{"compound": "monoclinic Ga2AlP3", "space_group": "#8", "system": "+2% biaxial strain in the (010) plane, other dimensions held", "method": "PBEsol", "electron effective mass [m_e]": 0.28}
{"compound": "orthorhombic Ba2CdP2", "space_group": "#36", "method": "r2SCAN", "calculated band gap E_g [eV]": 1.0}
{"compound": "tetragonal PtRhNiAl3", "space_group": "#99", "system": "+1.2% uniaxial strain along [110]", "method": "r2SCAN", "average lateral strain [%]": -0.414}
{"compound": "cubic NaAu3MnTe4", "space_group": "#215", "method": "rMS-RPBEl", "calculated band gap E_g [eV]": 0.0}
{"compound": "orthorhombic AgInTe2", "space_group": "#29", "method": "rVV10", "calculated band gap E_g [eV]": 0.0, "observed": "AgInTe2 (I-42d): band gap = 0.96 eV"}
{"compound": "tetragonal Ti2Si", "space_group": "#140", "system": "on the lattice of Ti2Ge", "method": "HSE06", "B_0 [GPa]": 130}
{"compound": "cubic MgRuIrSn", "space_group": "#216", "method": "PBEsol+DMFT", "largest long-lived d-shell local moment in the paramagnetic state [Bohr magnetons]": 0.056, "largest instantaneous d-shell moment m_inst [Bohr magnetons]": 1.361, "ratio of the quasiparticle effective mass to the band mass": 1.112}
{"compound": "C22H12S4", "space_group": "P-1", "method": "SCC-DFTB+LJ (tight binding)", "remark": "doubtful", "directional harmonic mean hole mass ⟨1/m_h*⟩⁻¹ [m_e]": 4.425}
{"compound": "hexagonal VMnGaC", "space_group": "#187", "method": "r2SCAN", "remark": "doubtful", "formation energy per atom [eV/atom]": -0.4}
{"compound": "montroydite (HgO)", "space_group": "Pnma", "system": "+1.5% uniaxial strain along [100], other dimensions held", "method": "rev-vdW-DF2", "lowest optical phonon frequency at Γ (imaginary shown as negative) [1/cm]": 37.06}
{"compound": "monoclinic ordered PbCd2Se1.5Te1.5", "space_group": "#8", "system": "at 1.5 GPa", "method": "PBEsol", "largest Se–ligand distance in the first coordination shell [Å]": 2.825, "ΔV/V [%]": -4.627}
{"compound": "monoclinic Y3Ru2Zn4", "space_group": "#12", "system": "+3% biaxial strain in the (001) plane", "method": "HSE06", "density of states N(E) averaged over approximately E_F ± 0.2 eV [states/eV per atom]": 0.483, "strain energy [meV/atom]": 11.43, "⟨σ_∥⟩ (tension positive) [GPa]": 3.063}
{"compound": "NbPt3", "space_group": "Pm-3m", "system": "+1.5% uniaxial strain along [001]", "method": "r2SCAN", "average volume per atom [Å3/atom]": 16, "observed": "unstrained NbPt3 (P21/m): volume = 15.35 Å³/atom (diffraction)"}
{"compound": "Ni5PdIn2", "space_group": "I4/mmm", "method": "r2SCAN", "average volume per atom [Å3/atom]": 13}
{"compound": "rhombohedral KGdTe2", "space_group": "#166", "system": "+0.5% uniaxial strain along [1-100]", "method": "PBEsol", "unit-cell edge length c [Å]": 24.23, "density [g/cm^3]": 5.364, "mean nearest-neighbour distance [Å]": 3.189, "minimum distance from Te to its nearest neighbors [Å]": 3.092, "largest Te–ligand distance in the first coordination shell [Å]": 3.480, "average lateral strain [%]": -0.140, "observed": "unstrained KGdTe2 (R-3m): c = 24.433 Å (single crystal, single-crystal X-ray diffraction)"}
{"compound": "orthorhombic Tl2In2SbTe3", "space_group": "#44", "method": "r2SCAN", "remark": "doubtful: it includes the strain energy of another functional's geometry", "formation energy per atom [eV/atom]": -0.2}
{"compound": "tetragonal PbSnSTe", "space_group": "#119", "method": "PBEsol", "reflectivity at 589 nm [%]": 64.78, "index of refraction at 589 nm": 4.726, "extinction coefficient κ (λ = 589 nm)": 4.570, "index of refraction at 193 nm": 1.293, "extinction coefficient κ (λ = 193 nm)": 1.804}
{"compound": "orthorhombic TiPdGe", "space_group": "#62", "method": "OFR2", "density of states N(E) averaged over approximately E_F ± 0.4 eV [states/eV per atom]": 0.457}
{"compound": "Cr2MoCo5", "space_group": "Cmmm", "method": "AM05", "formation energy per atom [eV/atom]": 0.1}
{"compound": "orthorhombic WCo5Pd2", "space_group": "#69", "method": "r2SCAN-L", "density of states N(E) averaged over approximately E_F ± 0.2 eV [states/eV per atom]": 1.190, "spin polarization around the Fermi energy [%]": -51.31, "largest single-site spin moment (m_max) [Bohr magnetons]": 1.364}
{"compound": "monoclinic Ca4Zn2N2AsP", "space_group": "#6", "method": "PBEsol+D3(BJ)", "remark": "doubtful: it includes the strain energy of another functional's geometry", "formation energy per atom [eV/atom]": -1.1}
{"compound": "rhombohedral ordered PbS0.5Se0.25Te0.25", "space_group": "#166", "system": "R-3m order with 20% unlike pairs", "method": "SevenNet-0 (machine-learned potential)", "Debye temperature derived from elastic moduli [K]": 173.7}
{"compound": "monoclinic PbCdSn4S6", "space_group": "#10", "system": "at 6 GPa", "method": "mBEEF", "average volume per atom [Å3/atom]": 22}
{"compound": "trigonal LaYAl2O6", "space_group": "#164", "method": "r2SCAN", "average volume per atom [Å3/atom]": 13}
{"compound": "TaSSe", "system": "two-dimensional structure", "method": "PBEsol", "remark": "doubtful", "E_vac − E_F [eV]": 5.8}
{"compound": "tetragonal Sr2Ni4Si3", "space_group": "#119", "method": "OFR2", "spin polarization around the Fermi energy [%]": -12.97, "largest single-site spin moment (m_max) [Bohr magnetons]": 0.377}
{"compound": "trigonal AlS", "space_group": "#164", "method": "LDA", "calculated lowest direct band-gap energy E_dir [eV]": 2.244}
{"compound": "cubic ScCu7O12", "space_group": "#204", "method": "MACE-MPA-0 (machine-learned potential)", "lowest optical phonon frequency at Γ (imaginary shown as negative) [1/cm]": -97.86}
{"compound": "MnCoGe", "space_group": "P-62m", "method": "PBEsol", "average volume per atom [Å3/atom]": 12}
{"compound": "trigonal CsRbCaFeH6", "space_group": "#156", "method": "N12-SX", "electron effective mass [m_e]": 0.58}
{"compound": "tetragonal Sc5Co4Si", "space_group": "#123", "method": "vdW-DF-cx", "remark": "doubtful: it includes the strain energy of another functional's geometry", "formation energy per atom [eV/atom]": -0.4}
{"compound": "triclinic C22H24S2", "space_group": "#2", "system": "at 1.5 GPa", "method": "r2SCAN+D4", "remark": "doubtful", "directional harmonic mean hole mass ⟨1/m_h*⟩⁻¹ [m_e]": 2.210}